According to PBEsol, PtNi4Zn5 (C2/m) has an E_form of -0.33 eV atom⁻¹. According to r2SCAN, Ti3W2Cu5 (No. 156) (pressurized to 10 GPa) has an average volume per atom of 13.5 A^3/atom. According to PBEsol, TaGeSi (P3212) (+2% biaxial strain in the (11-20) plane) has an average volume per atom of 15.5 A^3/atom. At the PBE level, hcp Mg (No. 194) shows a ρ0λ along c of 8.824 10⁻¹⁶ Ω m². At the PET-OMAD-S (machine-learned potential) level, Mg2CdZn2O5 (No. 160) (biaxially strained by +2.25% in the (10-10) plane) shows an average volume per atom of 12.9 A^3/atom. At the PBEsol level, CaAgGaSb2 (No. 156) (biaxially strained by -2% in the (0001) plane) shows an average volume per atom of 25.5 A^3/atom. At the r2SCAN level, ThO2 (Fm-3m) (+1.8% shear strain between [001] and [110]) shows an energy difference ΔE with respect to the unstrained lattice of 1.114 meV atom⁻¹ and a τ_shear of 1.365 GPa. At the PBEsol level, Ca2VN3 (No. 15) (biaxially strained by +0.75% in the (001) plane) shows an average volume per atom of 13.8 A^3/atom. Experiment gives unstrained Ca2VN3 (C2/c) a volume of 14.09 Å³/atom (293 K, diffraction). At the PBE level, YAlInN3 (No. 156) shows a hole conductivity effective mass (directional harmonic mean) of 0.667 m_0. According to PBE, VMo2Si6 (No. 69) (biaxially strained by +3% in the (100) plane) has a mean density of states in a window of roughly ±0.2 eV centred on EF of 0.363 states/eV per atom, an energy difference ΔE with respect to the unstrained lattice of 33.74 meV atom⁻¹ and a mean in-plane stress σ∥ (positive = tensile) of 12.62 GPa. At the WC level, Ge2N2O (No. 9) (+1% strain along [010], no Poisson relaxation) shows a hole conductivity effective mass (directional harmonic mean) of 1.957 m_0. According to PBE, CaCdF4 (No. 123) (biaxially strained by -1.6% in the (100) plane) (remark: doubtful) has a lowest optical-branch frequency at the BZ center (negative for an imaginary mode) of 100.1 cm-1. At the PBE level, SmHfSi (No. 139) shows a mean density of states in a window of roughly ±0.2 eV centred on EF of 3.083 states/eV per atom, a degree of spin polarisation around EF of 76.33 % and a highest spin magnetic moment among all atomic sites of 5.691 Bohr magnetons. At the PBE+D3(BJ) level, 2H-AlN (biaxially strained by +0.75% in the (0001) plane) shows an average volume per atom of 10.5 A^3/atom. Experiment gives unstrained AlN (P63mc) a volume of 10.43 Å³/atom (diffraction). At the SCAN level, gamma′-Fe4C (ferromagnetic order) shows a mean density of states in a window of roughly ±0.4 eV centred on EF of 0.743 states/eV per atom, a degree of spin polarisation around EF of -57.16 % and a highest spin magnetic moment among all atomic sites of 3.098 Bohr magnetons. At the PBE level, Zr2TiSiO8 (No. 35) shows a cell parameter a of 6.562 Å, a b-axis lattice constant of 6.627 Å, a unit-cell parameter c of 6.148 Å, a volumetric mass density of 4.800 g cm⁻³ and an average nearest-neighbor distance of 1.911 Å. At the PBE0@PBE level, CdAl4O7 (No. 15) shows a calculated Eg^dir of 5.620 eV. At the PBE level, NiCu2Al3 (P-3m1) shows a compression modulus of 134 GPa. According to rev-vdW-DF2, pyrochroite H2MnO2 (remark: not the ground state) has a volumetric mass density of 3.343 g cm⁻³, an average nearest-neighbor distance of 1.223 Å, a cell parameter a of 3.324 Å, a unit-cell parameter c of 4.617 Å and a Mn-site bond length averaged over the 6 nearest neighbours of 2.198 Å. Measurements on it find a density of 3.258 g/cm³ (pyrochroite, 291 K, specific gravity) and a = 3.322, c = 4.734 Å (pyrochroite). According to PBE, BaAl2SnO6 (No. 123) has an average volume per atom of 11.1 A^3/atom. At the PBEsol level, Mn2Co4GaPb (No. 166) shows an average volume per atom of 12.4 A^3/atom. At the MACE-MPA-0 (machine-learned potential) level, W2MoSi6 (No. 21) shows an E_form of -0.35 eV atom⁻¹. At the PBE+D2 level, In3N2Sb (No. 156) shows a mean density of states in a window of roughly ±0.4 eV centred on EF of 0.239 states/eV per atom. According to MACE-MPA-0+D3(BJ) (machine-learned potential), wurtzite ZnTe (No. 186) has an E_form of -0.38 eV atom⁻¹. In the lab, ZnTe (F-43m) shows a formation enthalpy of -28.1 kcal/mol (298 K).